Calculated properties

Q: What does DFT (r2SCAN) give for ordered In0.5Ga0.5As (space group P3m1, no. 156) ((0001) plane strained biaxially by +1.6%, remaining dimensions unchanged)?
A: The minimum optical phonon frequency ω_min at the Γ point (imaginary modes negative) is 39.33 cm⁻¹.

Q: What does hybrid DFT (HSE06) give for NbOBr3 (space group C2/m) (on the lattice of PaOBr3)?
A: The calculated energy band gap is 2.49 eV.

Q: What does DFT (r2SCAN) give for an isolated sheet of niobium(IV) oxide (+1.6% uniaxial strain along the shortest lattice vector) (remark: doubtful: the cells may differ in a second way, such as a distortion that only some of them made, so their differences needn't come from the stated change)?
A: The density of states within about 0.2 eV of the Fermi energy is 0.600 states/eV per atom, the E_strained − E_unstrained is 0.399 meV per atom and the uniaxial stress (tension positive) is 2.047 N/m.

Task: estimate the TASK result for rock salt magnesium monosulfide (space group Fm-3m, no. 225) ((111)-plane biaxial strain: +0.75%).
Answer: hole eff. mass (directional harmonic avg.) 0.578 m0

Task: estimate the DFT-PBEsol result for CuCoSi2 (space group Pmc21, no. 26).
Answer: minimum optical phonon frequency ω_min at the Γ point (imaginary modes negative) 153.7 cm⁻¹

Q: What does DFT (LDA) give for ordered CuSe0.5Te0.5 (space group P-6m2, no. 187) (remark: without LO-TO splitting)?
A: The top zone-centre optical mode is 198 cm⁻¹.

Task: estimate the MS2 result for TiGeO4 (space group Pmn21, no. 31).
Answer: hole eff. mass (directional harmonic avg.) 1.730 m0

Q: What does HSE06@PBE give for ordered In0.5Ga0.5N (space group P3m1, no. 156) ((0001)-plane biaxial strain: +4.5%)?
A: The calculated energy band gap is 1.14 eV.
As measured, In0.5Ga0.5N (alloy, wurtzite, P63mc) has a band gap of 1.75 eV (film, 295 K, optical absorption).

Task: estimate the rSCAN result for NbPI (space group P-6m2, no. 187) (remark: doubtful: it includes the strain energy of another functional's geometry).
Answer: ΔHf -0.29 eV/atom

Task: estimate the DFT-PBE result for bcc elemental tantalum.
Answer: density of states within about 0.2 eV of the Fermi energy 1.346 states/eV per atom and mean Fermi velocity ⟨vF⟩ 5.890 10⁵ m/s

Q: What does MACE-MPA-0 (machine-learned potential) give for Co3Pd2Ni3 (space group Pm)?
A: The modulus of rigidity (Hill average) is 79.89 GPa, the isotropic Young's modulus in the Voigt–Reuss–Hill (VRH) scheme is 210.3 GPa, the Hill-averaged Poisson ratio is 0.317, the aggregate compressional wave velocity VP is 5.566 km/s, the S-wave velocity of the polycrystalline material is 2.884 km/s and the Debye temperature ΘD from the average sound velocity is 417.2 K.

Task: estimate the CHGNet 0.3.0 (machine-learned potential) result for CrInSrO4 (space group I4mm, no. 107) (remark: not the ground state).
Answer: volume per atom 12.9 Å³/atom

Q: What does DFT-PBEsol give for GaAlNAs (space group Pmm2)?
A: The mean Fermi velocity ⟨vF⟩ is 4.435 10⁵ m/s.

Task: estimate the DFT-PBEsol result for NaBi2 (space group Fd-3m).
Answer: lattice parameter a 9.296 angstrom, density 7.291 g/cm3 and mean nearest-neighbour distance 3.476 angstrom

Q: What does DFT-PBEsol give for yttrium oxytelluride (space group I4/mmm, no. 139) ((001) plane strained biaxially by +2%, remaining dimensions unchanged)?
A: The mean nearest-neighbour distance is 2.487 angstrom, the shortest O–X distance (X in the first shell) is 2.244 angstrom and the largest O–ligand distance in the first coordination shell is 2.244 angstrom.

Q: What does DFT (r2SCAN) give for Pb3C2Ge (space group P3m1)?
A: The ΔHf is 1.09 eV/atom.

Task: estimate the revPBE result for ScYN2 (space group P4/mmm, no. 123).
Answer: calculated energy band gap 0.00 eV

Q: What does DFT-PBEsol give for ordered Si0.5Ge2.5N4 (space group I-4, no. 82) ((001)-plane biaxial strain: +1.5%) (remark: doubtful)?
A: The hole eff. mass (directional harmonic avg.) is 1.441 m0 and the E_strained − E_unstrained is 3.628 meV per atom.

Task: estimate the DFT-PBE result for ordered Ga0.5Al0.5As (space group P3m1, no. 156) (under 1.5 GPa).
Answer: electron band mass 0.07 m0

Q: What does vdW-DF-C09 give for ZrSnSr2O6 (space group Amm2, no. 38)?
A: The electron band mass is 0.30 m0.

Q: What does PBE+D3(BJ) give for PtSSe (space group P3m1) (P3m1 order with 60% unlike pairs)?
A: The density of states within about 0.4 eV of the Fermi energy is 0.197 states/eV per atom.

Q: What does DFT-PBE give for Cu5Pd (space group C2/m, no. 12)?
A: The lattice parameter a is 13.38 angstrom, the b lattice parameter is 2.682 angstrom, the c-axis length is 4.477 angstrom, the density is 9.231 g/cm3, the mean nearest-neighbour distance is 2.568 angstrom and the angle β between the conventional lattice vectors a and c is 108.2 °.

Q: What does DFT (r2SCAN) give for NbTa2HfO8 (space group Imm2, no. 44) ((100)-plane biaxial strain: -0.8%)?
A: The lattice parameter a is 6.833 angstrom, the b lattice parameter is 6.883 angstrom, the c-axis length is 6.040 angstrom, the density is 8.900 g/cm3, the mean nearest-neighbour distance is 2.005 angstrom and the shortest Nb–X distance (X in the first shell) is 2.011 angstrom.

Task: estimate the PBE0@PBE result for 2H-tungsten(IV) selenide (space group P63/mmc, no. 194).
Answer: calculated energy band gap 1.92 eV
When WSe2 (P63/mmc) is measured, the band gap is 1.2 eV (n-type).